Calculated properties

| Crystal | Space group | Case | Functional | Remark | Computed VBM–CBM gap [eV] | lab value |
|---|---|---|---|---|---|---|
| LaCoZn | P-6m2 | - | PBEsol+DMFT | - | 0.00 | - |
| TiO2-II | Pbcn, no. 60 | +2.4% axial strain in the [010] direction | HSE06 | - | 4.15 | TiO2 (Pbcn): band gap 3.18 eV (powder, nanostructure, valence-loss EELS and UV-VIS diffuse reflectance) |
| tetragonal intermetallic Mg4RhCu | I422, no. 97 | shear strain of +6.75% between the [110] and [001] directions | optB88-vdW | - | 0.00 | - |
| hexagonal La2Se2HF | P-6m2, no. 187 | - | DD-RSH-CAM | - | 2.96 | - |
| hexagonal barium palladium copper phosphide (Ba2PdCuP2) | P-6m2, no. 187 | - | HSE06 | - | 0.00 | - |
| CaTiPt2Sn | I-4m2 | - | LDA | - | 0.00 | - |
| trigonal In3NPSb | P3m1, no. 156 | - | HISS | - | 0.00 | - |
| InGaAlAs3 | Cc | - | PBE0 | - | 2.01 | - |
| triclinic cadmium magnesium zinc sulfide (Cd2MgZn3S6) | P1, no. 1 | - | HISS | - | 3.49 | - |
| Cd5MgSe3Te3 | P3m1 | - | r2SCAN | - | 0.75 | - |
| tetragonal cobalt germanide (CoGe2) | I4/mcm, no. 140 | - | HSE06 | - | 0.00 | CoGe2 (phase not stated): band gap 0 eV (metallic, no gap) |
| tetragonal lanthanum scandium nitride (LaSc3N4) | P4/mmm, no. 123 | - | BLYP | - | 0.00 | - |
| rhombohedral sodium hydride (NaH) | R3m, no. 160 | - | PBEsol | - | 2.84 | - |
| orthorhombic SnZn3SSe3 | Pmm2, no. 25 | - | GLLB-SC | - | 0.88 | - |
| orthorhombic intermetallic AgAl7 | Pmmm, no. 47 | - | HSE06 | - | 0.00 | - |
| orthorhombic LiIO3 | Pmn21, no. 31 | - | HSE06 | - | 4.15 | LiIO3 (P63): band gap 4.0 eV (298 K) |
| monoclinic Cu2In2SO3 | Cm, no. 8 | - | HSE06 | - | 1.32 | - |
| triclinic NS2O | P-1, no. 2 | 4 GPa | HSE06+D3(BJ) | - | 2.51 | - |
| GeSi5C6 | Pmm2 | on the lattice of SnSi5C6 | PBEsol | - | 1.24 | - |
| trigonal cesium potassium sodium antimonide (CsKNaSb) | P-3m1, no. 164 | -4.5% [11-20] uniaxial strain, lateral dimensions fixed | DD-r2SCANH | - | 1.43 | - |
| hexagonal intermetallic BaPd2Cu3 | P6/mmm, no. 191 | in the BaNi2Cu3 lattice | WC | - | 0.00 | - |
| Ba2BiNbO6 | R-3 | -1% biaxial strain in the (0001) plane | HSE06 | - | 3.13 | Ba2BiNbO6 (double perovskite, R-3): band gap 2.8 eV (film, 300 K, UV-vis-NIR absorption) |
| In2O3 | R-3 | +0.75% shear strain between [11-20] and [1-100] | DD-r2SCANH | - | 3.71 | unstrained In2O3 (Ia-3): band gap 2.8 eV (indirect) |
| Y2ScPt6Pd3 | C2/m | +1.5% biaxial strain in the (010) plane, other dimensions held | r2SCAN | - | 0.00 | - |
| Cu2MnSiSe4 | I-42m | - | LC-ωPBE | - | 6.69 | - |
| orthorhombic Ba2SiO4 | Fddd, no. 70 | in the Sr2SiO4 lattice | r2SCAN | - | 5.09 | - |
| LaTiTaO6 | P-31c | - | HSE06 | - | 5.24 | - |
| monoclinic Cu2GeS3 | - | - | HSE06 | - | 1.24 | band gap 1.59 eV (exciton photoluminescence) |
| monoclinic intermetallic Ta9Sn2Pb | C2/m, no. 12 | biaxially strained by -1.2% in the (100) plane | HSE03+SOC | - | 0.00 | - |
| Hf2NbRu2Cu | P4mm | - | r2SCAN | - | 0.00 | - |
| tetragonal Ag2CuPSe4 | I-4, no. 82 | - | HSE06 | - | 1.44 | - |
| HgInPTe | R3m | +3% biaxial strain in the (10-10) plane, other dimensions held | HSE12s | doubtful: the gap is so narrow that the bands may be crossed or inverted | 0.04 | - |